DFT results

AlBN2 (C2/m) | rVV10 | theoretical E_g (direct): 2.818 eV
CdZnGe2O4 (Cm, No. 8) | HSE06@PBE | theoretical E_g (direct): 2.794 eV
HfTiSi2C4 (P3m1, No. 156), +1.5% isotropic strain within the (0001) plane | B3LYP | theoretical E_g (direct): 2.427 eV
lead titanium tin oxide (Pb2TiSnO6) (Amm2, No. 38) | TPSS (remark: doubtful: the cell's symmetry or starting geometry may have kept it from a lower structure) | theoretical E_g (direct): 2.272 eV
CdZnSSe (P3m1, No. 156) | GW (G₀W₀@PBE) | theoretical E_g (direct): 1.437 eV [lab value: Cd0.5Zn0.5S0.5Se0.5 (wurtzite, P63mc): band gap 2.45 eV (film, 300 K, optical transmission)]
pyrochlore La2Ti2O7 | SCAN | theoretical E_g (direct): 3.224 eV [lab value: La2Ti2O7 (P21): optical gap 4.0 eV]
galena (PbS) | r2SCAN | theoretical E_g (direct): 0.700 eV [lab value: smallest direct gap 0.41 eV (rocksalt, 300 K, direct)]
Mg3SSeTe (P3m1, No. 156), -1% uniaxial deformation along [11-20] | HSE06@PBE | theoretical E_g (direct): 2.104 eV
HfSnSi2O8 (I-4m2) | HSE06 | theoretical E_g (direct): 4.265 eV
lithium gold rhenium oxide (LiAuRe2O8) (I-4, No. 82) | PBE | theoretical E_g (direct): 1.323 eV
sulvanite Cu3NbS4, in the Cu3VS4 lattice | HSE06 | theoretical E_g (direct): 3.119 eV
tungsten oxide (WO3) (P4/nmm, No. 129) | r2SCAN | theoretical E_g (direct): 0.569 eV [lab value: WO3 (P21/c): smallest direct gap 3.5 eV (direct optical gap, photoelectrochemical)]
yttrium lutetium fluoride (YLuF6) (P2/m, No. 10) | PBE0 | theoretical E_g (direct): 10.45 eV
Sn3GeO8 (P2) | HSE06@PBE | theoretical E_g (direct): 3.044 eV
cubic CaTiO3 (Pm-3m, No. 221) | GW (G₀W₀@PBE) | theoretical E_g (direct): 3.842 eV [lab value: CaTiO3 (orthorhombic perovskite, Pnma): smallest direct gap 3.5 eV (Gamma-Gamma, approximate)]
Si2CO6 (C2, No. 5), -2% uniaxial deformation along [010] | HSE06@PBE | theoretical E_g (direct): 8.324 eV